r²SCAN gives the (010) surface plane of WReB4 in Pmma, no. 51 a specific surface energy of 3.75 J/m^2.

r²SCAN gives the (011) surface plane of Ti2O3F2 in Cmmm, no. 65 a specific surface energy of 0.76 J/m^2.

r²SCAN predicts that the (0001) surface plane of MgSc2SnO6 in R-3, no. 148 has a specific surface energy of 1.09 J/m^2.

r²SCAN predicts that Sm18Si4As17 in R-3m, no. 166 (remark: 4f moments left out) has a total magnetic moment per atom of 0.00 μB/atom.

the study of a defect (r2SCAN, against HSE06's band edges, with one trapped carrier's self-interaction removed) gives a silicon substitutional on phosphorus (Si_P) in ordered In0.25Al0.75P in P6_3mc, no. 186 a formation energy of the defect with the Fermi level at mid-gap, under growth conditions that favour it of 1.42 eV.

HSE06 with spin-orbit coupling where it matters, at 300 K predicts that CaMg2Te3 in P63/mmc (carriers: holes) has a HSE06 hole DOS mass of 0.53 m_0.

r²SCAN predicts that KNb2O4 in Pmmn, no. 59 has an atomic volume of 14.5 Å³/atom.

r²SCAN gives CsScF4 in Pmmn, no. 59 a weighted surface energy of the Wulff shape of 0.42 J/m^2, an area fraction of the dominant facet family in the Wulff shape of 27 %, a flatness of the Wulff polyhedron of 1.37, a degree of elongation of the equilibrium particle shape of 1, a sphericity Ψ of the equilibrium particle shape of 0.92 and an energy of formation for a particle 5 nanometres in size of -3.839 eV per atom.

r²SCAN predicts that ZnSiTeO6 in P312, no. 149 has an incompressibility of 165 GPa.

r²SCAN predicts that Sb8O9 in R3m, no. 160 has an electronic part of the relative permittivity at the r²SCAN level of 5.27.

r²SCAN gives the (110) surface plane of NbGaAl in Imm2, no. 44 a specific surface energy of 1.21 J/m^2.

r2SCAN+rVV10 gives the (100) surface plane of ordered K0.125Na0.875CO2 in P1, no. 1 a specific surface energy of 0.41 J/m^2.

r²SCAN predicts that the (10-1) surface plane of Zn2Ga2S5 in C2, no. 5 has a specific surface energy of 0.51 J/m^2.

HSE06 predicts that ordered Mg1.5Hg0.5SnSe4 in C2/m, no. 12 has a calculated smallest direct band-gap energy E_g,dir of 0.85 eV.

r²SCAN gives NiPdAl2Si2 in P-4m2, no. 115 a formation energy per atom of -0.53 eV per atom.

the study of adsorption in HSE06+D4 (starting from r2SCAN's structures) gives the (001) surface of CuGeAsTe in C2/m an adsorption energy E_ads of COOH calculated using HSE06 with the D4 dispersion correction of -0.97 eV, an adsorption energy E_ads of HCOO calculated using HSE06 with the D4 dispersion correction of -0.88 eV and an E_ads(COOH) − E_ads(HCOO) (HSE06+D4) of -0.09 eV.

r2SCAN+D4 gives Sb22Te3 in R3, no. 146 a formation energy per atom of 0.00 eV per atom.

r2SCANh gives ThTe4 in P4/nbm, no. 125 a calculated E_g of 1.30 eV.

r²SCAN predicts that TiSi3C4 in R3m, no. 160 has an incompressibility of 214 GPa.

r²SCAN predicts that EuAg23MgAl7F48 in P1, no. 1 has a shear modulus of 12 GPa and an elastic modulus (E) of 33 GPa.

r²SCAN predicts that Li3U3Sb4 in I-43d (remark: the magnetic order is undecided) has a total magnetic moment per atom of 0.90 μB/atom.

r2SCAN+rVV10 gives InAlS3 in P31c, no. 159 a formation energy per atom of -0.98 eV per atom.

r²SCAN gives the (0001) surface plane of Ni5ZnGe3 in P6_3/mcm, no. 193 (spin-paired calculation) (remark: perhaps lowered by a distortion) a specific surface energy of 1.12 J/m^2.

r²SCAN predicts that SrLaAlTiO6 in Pmmm, no. 47 has a mass per unit volume of 5.79 g/cm^3, a formation energy ΔE_cp relative to the most competing phases of 18 meV/atom and an atomisation energy per atom of 6.61 eV per atom.

r²SCAN gives the (11-20) surface of Mg32TeSe25S6 in P-6m2 a specific surface energy of 0.72 J/m^2.

r²SCAN predicts that Mg2NiO4 in P4_122, no. 91 has an incompressibility of 169 GPa.

When SrO2 (I4/mmm) is measured, the volume is 13.76 Å³/atom (diffraction). r²SCAN predicts that strontium peroxide in Pa-3, no. 205 has an atomic volume of 15.9 Å³/atom.

r²SCAN gives Y6Al2O in Fm-3m, no. 225 a shear modulus of 37 GPa and an elastic modulus (E) of 93 GPa.

r²SCAN predicts that the (111) surface of WCoB3 in Cmcm (no spin) has a specific surface energy of 1.47 J/m^2.

HSE06+D3 gives NaLiCdSnS4 in Pc, no. 7 an atomic volume of 23.6 Å³/atom.

r²SCAN gives ZnSF2 in R3, no. 146 a mass per unit volume of 2.67 g/cm^3, a formation energy ΔE_cp relative to the most competing phases of 159 meV/atom and an atomisation energy per atom of 3.30 eV per atom.

r²SCAN gives Hf16AgC12S8 in P2/m, no. 10 a mass per unit volume of 9.83 g/cm^3, a formation energy ΔE_cp relative to the most competing phases of 65 meV/atom, an atomisation energy per atom of 7.17 eV per atom and an electronic DOS g(E_F) of 0.13 per eV per atom.